First-principles data

| compound | space group | system | functional | remark | result | measured |
|---|---|---|---|---|---|---|
| cubic SrTiO3 | Pm-3m | +4.5% shear strain between [001] and [110] | vdW-DF-C09 | - | mean electron mass 0.53 m_e | SrTiO3 (Pm-3m): electron mass 1.5 mₑ (a cyclotron mass, at a low temperature, by quantum oscillations, on electron-doped single crystals) |
| TiNb3Co7Cu | R3m | -4.5% uniaxial strain along [11-20] | r2SCAN | doubtful | energy relative to the unstrained cell 27.05 meV/atom | - |
| CrF6 | R-3 | +0.75% biaxial strain in the (11-20) plane | LDA | - | energy relative to the unstrained cell 0.214 meV/atom; mean in-plane stress, positive in tension 0.419 GPa | - |
| MgSrSi | Pnma | +2% uniaxial strain along [100] | HSE06 | - | lattice constant a 7.960 Å; lattice constant b 4.583 Å; lattice constant c 8.411 Å; density 3.031 g/cm³; mean distance to the nearest neighbour 2.940 Å; shortest distance from Mg to its first shell of neighbours 2.778 Å | - |
| Pt4Cu3Co | P4/mmm | - | MACE-MPA-0 (machine-learned potential) | - | energy of formation -0.14 eV/atom | - |
| HgCd2Pb2Se5 | Cm | - | MACE-MPA-0 (machine-learned potential) | - | volume 34.0 Å³/atom | - |
| wurtzite MgSe | P63mc | -2.25% uniaxial strain along [11-20], other dimensions held | PBEsol | - | mean electron mass 0.19 m_e | - |
| Mg2ZrPbO6 | R3 | +2% biaxial strain in the (0001) plane | PBEsol | - | volume 12.0 Å³/atom | - |
| Co2AlSn2 | P-3m1 | +1% biaxial strain in the (10-10) plane | HSE06 | - | theoretical band gap 0.00 eV | - |
| NbFeSr2O6 | C2/m | +2.4% uniaxial strain along [010] | HSE06 | not the ground state | theoretical band gap 2.70 eV | unstrained NbFeSr2O6 (cubic double perovskite, Fm-3m): band gap 2.06 eV |
| L12 Pt3Ti | - | +0.5% uniaxial strain along [001] | HSE06 | doubtful | density of states within about 0.2 eV of the Fermi level 0.218 states/eV per atom | - |
| W6Zr7O30 | P3 | - | PBEsol | without LO-TO splitting | top optical phonon 972 cm-1 | - |
| Co3Ir3WTa | Amm2 | at 5 GPa | HSE06 | - | theoretical band gap 0.00 eV | - |
| RhLa3Te2 | I4/mmm | - | PBEsol | without LO-TO splitting | top optical phonon 150 cm-1 | - |
| HfWSe4 | P2/m | - | rVV10 | - | volume 23.2 Å³/atom | - |
| ZnNb4C2As | P-6m2 | +0.75% biaxial strain in the (0001) plane | PBEsol | - | density of states within about 0.2 eV of the Fermi level 0.349 states/eV per atom; energy relative to the unstrained cell 1.260 meV/atom; mean in-plane stress, positive in tension 2.343 GPa | - |
| FeCaCl5 | C2/c | - | r2SCAN | not the ground state | largest spin moment on one atom 4.040 μB | - |
| GaCuPd2 | P4/mmm | - | mBEEF | - | volume 13.5 Å³/atom | - |
| C5H4N2Se2 | P21/m | at 0.5 GPa | optPBE-vdW | - | volume 12.0 Å³/atom | - |
| SnNbHf2 | Cmcm | - | optPBE-vdW | - | theoretical band gap 0.00 eV | - |
| monoclinic W18O49 | - | +1.5% biaxial strain in the (001) plane, other dimensions held | MS-PBEl | - | density of states within about 0.4 eV of the Fermi level 0.190 states/eV per atom | - |
| Al2ZnSe4 | R-3m | +3% biaxial strain in the (0001) plane, other dimensions held | r2SCAN+D4 | - | hole mass (harmonic mean over directions) 0.784 m_e | - |
| PbAl5Ni6 | Cmmm | - | PBEsol | - | elastic Debye temperature 381.8 K | - |
| ZrSiC2 | P63mc | - | r2SCAN | - | density 4.444 g/cm³; mean distance to the nearest neighbour 1.954 Å; lattice constant a 3.374 Å; lattice constant c 10.87 Å; mean distance from the Zr site to its 4 nearest neighbours 2.144 Å | - |
| PbMnCdF6 | P312 | - | rSCAN | - | mean electron mass 0.66 m_e | - |
| tetragonal Cu2BaS2 | - | +0.75% uniaxial strain along [110] | vdW-DF-cx | - | theoretical smallest direct gap 0.423 eV | unstrained Cu2BaS2 (α, Pnma): band gap 2.3 eV |
| chalcopyrite MgSiAs2 | I-42d | -1.5% biaxial strain in the (100) plane | SevenNet-0 (machine-learned potential) | - | energy relative to the unstrained cell 2.180 meV/atom; mean in-plane stress, positive in tension -0.964 GPa | - |
| CO2 | P42/mnm | - | LDA | - | mean electron mass 0.83 m_e | - |
| USbAs | P4/nmm | - | WC | - | density of states within about 0.2 eV of the Fermi level 2.286 states/eV per atom; spin polarisation near the Fermi level 78.93 %; largest spin moment on one atom 1.370 μB | - |
| SbSeI | P63mc | - | LDA | - | volume 30.5 Å³/atom | SbSeI (Pnma): volume 31.15 Å³/atom (diffraction) |
| Zr4TaGe3 | I4/mcm | - | r2SCAN | - | volume 18.9 Å³/atom | - |
| FeO4 | C2/c | at 1.5 GPa | rev-vdW-DF2 | - | onset of strong absorption (10 per μm) 1.089 eV; reflectance at 589 nm 33.78 %; refractive index at 589 nm 2.112; extinction coefficient at 589 nm 1.753; refractive index at 193 nm 0.226; extinction coefficient at 193 nm 1.801 | - |